Simulation summary

Task: estimate the r2SCAN meta-GGA result for CaGeO3 perovskite (Pnma) (under uniaxial strain of -0.5% in the [001] direction).
Answer: static ε_r 17.8
Measurements on CaGeO3 (perovskite, Pnma) find a static permittivity of 25 (approximate, decompressed high-pressure phase, infrared reflectivity).

Task: estimate the GGA-PBEsol result for Mg2V2O7 (C2/m) (-1.5% isotropic strain within the (100) plane).
Answer: static ε_r 78.9
In experiments on unstrained Mg2V2O7 (P-1), the static permittivity is 10.5 (polycrystal, microwave dielectric measurement).

Q: What does r2SCAN meta-GGA give for Ba2SrSO6 (Fm-3m) (external pressure of 4.5 GPa)?
A: The static ε_r is 13.8.

Q: What does r2SCAN meta-GGA give for MgZrPbO5 (P-1)?
A: The static ε_r is 24.5.

Task: estimate the GGA-PBEsol result for InTaO4 (P21/c).
Answer: static ε_r 21.6

Q: What does GGA-PBEsol give for NbPtTl (F-43m) (remark: doubtful)?
A: The static ε_r is 34.3.

Q: What does GGA-PBEsol give for CsIrS2 (P-3m1)?
A: The static ε_r is 12.4.

Task: estimate the GGA-PBEsol result for Ag2GaAlS4 (I-4).
Answer: static ε_r 9.2

Q: What does GGA-PBEsol give for YScV2O8 (I-4) (under biaxial strain of +1.5% in the (001) plane, other dimensions fixed)?
A: The static ε_r is 26.5.

Task: estimate the r2SCAN meta-GGA result for MgGaPO (Pca21).
Answer: static ε_r 10.6

Task: estimate the r²SCAN+D3(BJ)-ATM result for C (Fd-3m).
Answer: static ε_r 5.8
Measurements on it find a static permittivity of 5.5 (diamond, 298 K).

Task: estimate the SG4 result for Ba2CN2BrCl (Cm).
Answer: static ε_r 8.5

Task: estimate the GGA-PBEsol result for Au2CaSnSe2Te2 (C2) (remark: doubtful).
Answer: static ε_r 17.4

Task: estimate the r2SCAN meta-GGA result for BaSrMgMoO6 (F-43m) (external pressure of 20 GPa).
Answer: static ε_r 18.1

Task: estimate the r2SCAN meta-GGA result for γ-TaNO (under biaxial strain of -2.4% in the (001) plane, other dimensions fixed).
Answer: static ε_r 28.3

Q: What does r2SCAN meta-GGA give for HfPbO4 (I41/a)?
A: The static ε_r is 116.9.

Task: estimate the r2SCAN meta-GGA result for ScBi3S6 (R-3).
Answer: static ε_r 32.9

Task: estimate the r2SCAN meta-GGA result for MgCd2HgS4 (Pm) (+2.4% uniaxial strain along [001], other dimensions held).
Answer: static ε_r 10.7

Task: estimate the r2SCAN meta-GGA result for MgCdSi2S6 (R3).
Answer: static ε_r 15.8

Q: What does GGA-PBEsol give for Ge2AlGa3O8 (P1)?
A: The static ε_r is 10.1.

Task: estimate the GGA-PBEsol result for Sc2Se2Te (Immm) (remark: doubtful).
Answer: static ε_r 24.4

Task: estimate the GGA-PBEsol result for CdZn4O5 (C2/m) (remark: doubtful).
Answer: static ε_r 43.8

Q: What does SOGGA11 give for ilmenite NaNbO3?
A: The static ε_r is 16.1.
Measurements on NaNbO3 (perovskite, Pbcm) find a static permittivity of 350.

Q: What does GGA-PBEsol give for NaMg2AlTe4 (I-42m) (at 1.5 GPa)?
A: The static ε_r is 8.4.